DFT results

Calculations on a 2D slab of alpha-GaTe (1L nanosheet) with PBE0@PBE yield a calculated smallest direct gap of 2.775 eV. When GaTe (C2/m) is measured, the band gap is 1.67 eV (nanostructure, 4 layers, room-temperature photoluminescence peak).
Calculations on a (110)-oriented surface of MgZnSe2 (I-42d) (6.2 Å slab) with HSE06 yield a calculated smallest direct gap of 3.327 eV.
Calculations on a (010)-oriented surface of CuBSe2 (Pna21) (7.3 Å slab) with N12-SX yield a calculated smallest direct gap of 2.677 eV.
With r2SCAN+SOC, we obtain for the (11-20) surface of KIrS2 (R3m) (9.2 Å film) a calculated smallest direct gap of 0.562 eV.
Calculations on a (110)-oriented surface of RbKNaSb (F-43m) (5.8 Å slab) with HSE06 yield a calculated smallest direct gap of 0.525 eV.
Calculations on a (110)-oriented surface of Cs2PtF6 (Fm-3m) (9.5 Å slab) with PBE0@PBE yield a calculated smallest direct gap of 5.393 eV.
With PBEsol, we obtain for a (100)-oriented surface of AcOBr (P4/nmm) (10.7 Å slab) a calculated smallest direct gap of 3.724 eV.
Calculations on a (010)-oriented surface of Cs2AuCuSe2 (C2/m) (5.4 Å slab) with PBEsol yield a calculated smallest direct gap of 1.278 eV.
Calculations on NaIn2I3 (Immm) with LDA yield a calculated smallest direct gap of 1.671 eV.
Calculations on a (010)-oriented surface of K2Ag2GeSe4 (Fddd) (10.2 Å slab) with HSE06 yield a calculated smallest direct gap of 2.375 eV.
With r2SCAN, we obtain for a (111)-oriented surface of fluorite-type UN2 (9.0 Å slab) a calculated smallest direct gap of 1.103 eV.
With HISS, we obtain for the (010) surface of InAl3As3Sb (Cm) (10.4 Å film) a calculated smallest direct gap of 1.897 eV.
Calculations on the (10-10) surface of Al3PAs2 (P63mc) (3.4 Å film) with HSEsol yield a calculated smallest direct gap of 3.349 eV.
Calculations on the (110) surface of MgGa2GeO6 (C2/c) (12.9 Å film) with r2SCAN+D3(BJ) yield a calculated smallest direct gap of 2.882 eV.
Calculations on a (11-20)-oriented surface of Ca2AgAuAs2 (P-6m2) (4.4 Å slab) with HSE06 yield a calculated smallest direct gap of 1.271 eV.
Calculations on a (001)-oriented surface of RbAuBr4 (P21/c) (13.1 Å slab) with HSE06 yield a calculated smallest direct gap of 2.484 eV.
Calculations on C3NH5Br (P-1) with optPBE-vdW yield a calculated smallest direct gap of 3.618 eV.
Calculations on a (100)-oriented surface of Mg2HgZnSe4 (I-42m) (11.9 Å slab) with HSE06 yield a calculated smallest direct gap of 2.273 eV.
Calculations on Cs2MgI4 (I4/mmm) with r2SCAN yield a calculated smallest direct gap of 3.499 eV.
Calculations on a (001)-oriented slab of AgBS2 (ca. 9 Å thick, in the ordered crystal's own setting) with TASK yield a calculated smallest direct gap of 2.703 eV.
With PBEsol, we obtain for the (11-20) surface of Ba4SSe3 (R-3m) (9.2 Å film) a calculated smallest direct gap of 1.990 eV.
Calculations on a (10-11)-oriented slab of Rb2HfCl6 (film thickness ~12 Å, {111}-oriented with respect to the parent cubic axes, Tl in place of the outermost Rb) with HSE12 yield a calculated smallest direct gap of 5.778 eV.
With r2SCAN+D3(BJ)-ATM, we obtain for a (010)-oriented surface of Cd2HgTe3 (Imm2) (6.9 Å slab) a calculated smallest direct gap of 1.514 eV.
Calculations on CoPS (Pmn21) with HSE06 yield a calculated smallest direct gap of 1.922 eV.
Calculations on In2SeS (P2/m) with HSE03+SOC yield a calculated smallest direct gap of 1.796 eV and a harmonic mean of the directional hole effective masses of 0.319 m₀.
Calculations on a (110)-oriented slab of CsSnS3 (thickness ≈ 7 Å) with HSE06 yield a calculated smallest direct gap of 3.115 eV.
Calculations on RuPSe (P21/c) with LDA yield a calculated smallest direct gap of 0.843 eV.
With LDA, we obtain for a (010)-oriented surface of GaAl2PSb2 (Cm) (8.4 Å slab) a calculated smallest direct gap of 1.046 eV.
With LDA, we obtain for a 2D slab of AsSeCl (P63mc) (1L nanosheet) a calculated smallest direct gap of 2.030 eV.
With HISS+SOC, we obtain for CaBiBS4 (C2/m) a calculated smallest direct gap of 2.951 eV and a harmonic mean of the directional hole effective masses of 0.627 m₀.
Calculations on the (010) surface of wolframite-type ScNbO4 (P2/c) (11.3 Å film) with LDA yield a calculated smallest direct gap of 3.675 eV. In the lab, bulk ScNbO4 (monoclinic wolframite-type, P2/c) shows a band gap of 4.8 eV (powder, UV-vis diffuse reflectance).
Calculations on the (100) surface of SrSeO4 (Cmcm) (11.2 Å film) with HSEsol yield a calculated smallest direct gap of 6.067 eV.